Calculated properties

According to DFT (PBE), NaBaBO₃ (C2/m) has a theoretical band gap of 3.8 eV.
At the r²SCAN+rVV10 level, RhPb (Pm3̄m) shows a theoretical band gap of 0.0 eV.
According to GW (G0W0 from r²SCAN), GaAl3O6 (R3) has a theoretical band gap of 8.2 eV. When GaAl3O6 (alloy, R-3c) is measured, the band gap is 7.88 eV (film, XPS energy-loss onset).
At the HSE06 hybrid DFT level, cubic zinc dioxide shows a theoretical band gap of 4.5 eV. Experimentally, ZnO2 (Pa-3) has a band gap of 4.6 eV (nanostructure, optical absorption).
At the HSE06 hybrid DFT level, Al₃BO₆ (P2₁) shows a theoretical band gap of 7.7 eV.
According to HSE06 hybrid DFT, calcium diamide (I4̄2d) has a theoretical band gap of 4.0 eV.
According to HSE06 hybrid DFT, CuAl3P2Se2 (P-4m2) has a theoretical band gap of 1.9 eV.
According to HSE06 hybrid DFT, bixbyite diindium trioxide (Ia3̄) has a theoretical band gap of 2.6 eV. Measurements on it find an optical gap of 3.75 eV (cubic bixbyite).
At the HSE06 hybrid DFT level, AgBiCr₂O₈ (I4̄) shows a theoretical band gap of 2.5 eV.
At the r2SCAN meta-GGA level, Na₅InO₄ (Pmmn) shows a theoretical band gap of 2.4 eV.
According to HSE06 hybrid DFT, Li₁₁Ta₃O₁₂F₂ (P1) has a theoretical band gap of 5.8 eV.
According to HSE06 hybrid DFT, Al2(SeO3)3 (P63/m) has a theoretical band gap of 6.4 eV.
At the rev-vdW-DF2 level, K₂CuRhCl₆ (R3̄) shows a theoretical band gap of 0.6 eV.
According to r2SCAN meta-GGA, 1T-zirconium disulphide has a theoretical band gap of 1.4 eV. Measurements on it find a band gap of 1.7 eV.
According to HSE06 hybrid DFT, MoSBr (F4̄3m) has a theoretical band gap of 1.8 eV.
According to HSE06 hybrid DFT, half-Heusler HfRhSb (F-43m) has a theoretical band gap of 1.5 eV.
At the HSE06 hybrid DFT level, wurtzite aluminium antimonide shows a theoretical band gap of 1.6 eV. In the lab, AlSb (cubic, F-43m) shows a band gap of 1.62 eV (298 K).
According to r2SCAN meta-GGA, Zr₂Ni (I4/mmm) has a theoretical band gap of 0.0 eV. Experiment gives Zr2Ni (I4/mcm) a band gap of 0 eV (a metal, no gap).
According to HSE06 hybrid DFT, Ac₂O₂Te (I4/mmm) has a theoretical band gap of 3.0 eV.
According to DD-r²SCANH with spin-orbit coupling, CsLi₃F₄ (P6̄2c) has a theoretical band gap of 11.6 eV.
According to HSE06 hybrid DFT, PbCdF₄ (I4₁/amd) has a theoretical band gap of 5.3 eV.
At the r2SCAN meta-GGA level, Rh₂GaSn₃ (Cmmm) shows a theoretical band gap of 0.0 eV.
According to HSE06 hybrid DFT, HgSnF₆ (R3̄) has a theoretical band gap of 4.5 eV.
According to DD-r²SCANH with spin-orbit coupling, KSrVO4 (Pnma) has a theoretical band gap of 7.2 eV.
According to r²SCAN+rVV10, PbTi₂SnO₆ (C2/m) has a theoretical band gap of 1.9 eV.
At the HSE06 hybrid DFT level, perovskite barium zirconium trisulfide shows a theoretical band gap of 1.8 eV. Experimentally, it has a band gap of 1.94 eV (powder).
At the HSE06 hybrid DFT level, RbAg₂AsS₄ (I222) shows a theoretical band gap of 1.6 eV.
At the HSE06 hybrid DFT level, CaAl₂O(BO₃)₂ (R32) shows a theoretical band gap of 6.5 eV.
At the GW (G0W0 from r²SCAN) level, SrMg₂N₂ (P3̄m1) (start: r²SCAN) shows a theoretical band gap of 3.4 eV.
At the HSE06 hybrid DFT level, CuAlS2 (Pmc21) shows a theoretical band gap of 2.9 eV. As measured, CuAlS2 (chalcopyrite, I-42d) has a band gap of 3.49 eV.
According to rev-vdW-DF2, Ga₂TeSe (R3m) has a theoretical band gap of 0.3 eV. In the lab, GaTe0.5Se0.5 (alloy, monoclinic, C2/m) shows a band gap of 1.8 eV (nanostructure, photoluminescence).
According to HSE06 hybrid DFT, TaO(PO4) (C2/c) has a theoretical band gap of 5.3 eV.